Calculated properties

In experiments on Pr2SiO4Te (P21/c), the volume is 17.40 Å³/atom (diffraction). With DFT-r2SCAN, we obtain for monoclinic Pr2SiO4Te a mean atomic volume of 18 Å³ per atom.
With DFT-r2SCAN, we obtain for TiHfCN [R3m] a mean atomic volume of 11 Å³ per atom.
Calculations on MnBaSiSe4 [P21/m] with r²SCAN+rVV10 yield a mean atomic volume of 26 Å³ per atom.
Calculations on InZr2HfN [P4/mmm] with DFT-r2SCAN yield a mean atomic volume of 18 Å³ per atom.